First-principles data

Within DFT-r2SCAN, tetragonal Ba3HfSn2O9 (#123) is found to have a volume of 14 Å³ per atom.
Within SevenNet-0 (machine-learned potential), KCl (muriate of potash) is found to have a volume of 32 Å³ per atom. Experiment gives it a volume of 31.15 Å³/atom (diffraction).
orthorhombic ZnCd2F2Br4 (#47) was studied in DFT (LDA), where its volume equals 27 Å³ per atom.
Within rigid-ion Morse (force field), monoclinic ordered Mg0.375Zn0.625O (#6) (ordered Pm structure with 42% unlike-atom pairs) is found to have a volume of 12 Å³ per atom.
tetragonal LuCoGa5 (#123) (-3% [001] uniaxial strain) was studied in SevenNet-l3i5 (machine-learned potential), where its volume equals 17 Å³ per atom.
BaCd2Sb2 (P-3m1) was studied in DFT-PBEsol, where its volume equals 31 Å³ per atom.
ZnSiN2 (P3m1) (at 1.5 GPa) was studied in PET-OMAD-S (machine-learned potential), where its volume equals 10 Å³ per atom.
orthorhombic Ni3AgZn4 (#65) was studied in DFT-PBE, where its volume equals 13 Å³ per atom.